RuRh [C2/m], (001)-oriented surface, 18.5 Å thick layer; PET-MAD-S 1.6 (machine-learned potential); surface energy 2.69 J/m2
NaAgGa2Br8 [Amm2]; PBE+D3(BJ); density 3.779 g/cm³; mean distance to the nearest neighbour 2.443 Å; lattice constant a 10.63 Å; lattice constant b 10.56 Å; lattice constant c 7.115 Å; mean distance from Na to its 4 nearest neighbours 2.886 Å
GaB3As3Sb [Pmm2], neutral B-on-As antisite defect (site 2 of 3), 32 atoms per supercell; SCAN; calculated gap between filled and empty levels 0.000 eV
α-SnSe [Pnma], sheet, 1 layer; HSE06@PBE; electron affinity 3.14 eV; vs expt.: SnSe (orthorhombic (GeS-type, Pnma)): electron affinity = 4.03 eV ((100) face, photoemission plus optical absorption)
α-tin monoxide, O-site N, 25% N doping, +1.2% biaxial strain in the (001) plane; DFT-LDA; density of states within about 0.4 eV of the Fermi level 0.221 states/eV per atom
La2Pd4Ga3Al3 [P6/mmm]; DFT (PBEsol); energy of formation -0.82 eV/atom
AlIr [R-3m], (11-20)-oriented surface, 7.0 Å thick layer; PBE+SOC (remark: doubtful); density of states within about 0.2 eV of the Fermi level 0.683 states/eV per atom
Sb4S3Te3 [Cm], 2D slab, number of layers: 2; HSE06@PBE (remark: doubtful); electron affinity 4.01 eV
NdLaTe6 [Amm2]; PBE+D3(BJ); density of states within about 0.2 eV of the Fermi level 0.374 states/eV per atom; spin polarisation near the Fermi level 33.25 %; largest spin moment on one atom 3.163 μB
white tin (tin), (100)-oriented surface, 14.8 Å thick layer; revPBE; work function 4.00 eV; vs expt.: work function = 4.4 eV ((100) face)
Ga2AlNAs2 [I-4m2], (100)-oriented surface, 5.6 Å thick layer; MS2; work function 4.74 eV
skippenite (Bi2Se2Te) [R-3m]; HSE06@PBE; calculated smallest direct gap 0.951 eV; vs expt.: Bi2Se2Te (alloy, R-3m): band gap = 0.25 eV (ARPES at 10-80 K)
KYC4 [C2/m], (010) surface, 9.7 Å film; HSEsol; ionization energy 6.32 eV
Ga5PAs2Sb2 [Imm2], (100)-oriented surface, 4.2 Å thick layer; DFT (PBE); electron affinity 3.84 eV
wurtzite zinc oxide, (10-10)-oriented surface, 5.7 Å thick layer; PBE0@PBE; ionization energy 7.80 eV; vs expt.: ionisation energy = 7.82 eV ((10-10) face)
Hf4Se4Te3S [P3m1]; optB88-vdW (remark: doubtful: it includes the strain energy of another functional's geometry); energy of formation -1.25 eV/atom
lanthanum oxide (La2O3) [P-3m1], O-site N (6-fold site), -1% biaxial strain in the (0001) plane, 1/18 doping; DFT (PBE) (remark: doubtful: it includes the strain energy of another functional's geometry); substitution energy 5.08 eV
Fe3PtNi2 [C2/m], (100)-oriented surface, 3.8 Å thick layer; DFT (PBEsol); work function 4.25 eV
TiZr [Pmmn], (100) surface, 7.6 Å film; DFT (PBEsol); calculated band gap 0.00 eV
L12 Pt3Cd, (111)-oriented surface, 4.6 Å thick layer; DFT (PBEsol); surface energy 1.54 J/m2
GeSiO4 [Pmn2_1], (010)-oriented surface, 8.7 Å thick layer; PBE+D3(BJ); electron affinity 5.13 eV
Ni2GeSi [Pmc2_1], (010)-oriented surface, 5.6 Å thick layer; r2SCAN meta-GGA; work function 4.40 eV
CsCl-type MgPd [Pm-3m]; LDA (VWN); density of states within about 0.2 eV of the Fermi level 0.460 states/eV per atom
Sn3S4Se2 [P-3m1]; PBE+D3(BJ); calculated widest gap near the Fermi level 0.522 eV; calculated gap between filled and empty levels 0.522 eV
TiTaAl6 [P4/mmm], Ti-site W, +1% biaxial strain in the (001) plane, 1/4 doping; PET-OMAD-S (machine-learned potential); substitution energy 1.04 eV
Cd4SSeTe2 [R3m], (11-20)-oriented surface, 8.8 Å thick layer; DFT (PBEsol); electron affinity 4.14 eV
demicheleite-(Br) (bismuth sulfobromide), Bi-site Pb, doped with 25% lead; DFT-LDA; calculated widest gap near the Fermi level 1.509 eV; calculated gap between filled and empty levels 0.000 eV; vs expt.: undoped BiSBr (Pnma): band gap = 1.95 eV (experimental value quoted from Springer Materials)
2H-calcium digermanide, (11-20)-oriented surface, 6.0 Å thick layer; PET-MAD-S 1.6 (machine-learned potential); surface energy 0.89 J/m2
Nb2WCN2 [Amm2], Ta substituting for Nb (next to 2 C and 4 N), 1 in 10; DFT (PBEsol); substitution energy -0.04 eV
WMoO4 [P-6m2], neutral interstitial F atom, 24 atoms per supercell; DFT-LDA; calculated gap between filled and empty levels 0.000 eV
MnIrSi [Pnma], (010)-oriented surface, 7.7 Å thick layer; DFT (PBE); mean distance to the nearest neighbour 2.438 Å; distance between the film's outermost nuclei 6.056 Å; shortest distance between two atoms 2.357 Å
4H-copper, (0001)-oriented surface, 6.2 Å thick layer; DFT (PBE) (remark: doubtful: it includes the strain energy of another functional's geometry); surface energy 1.32 J/m2; vs expt.: Cu (Fm-3m): mean surface energy = 1.65 J/m² (solid-vapor)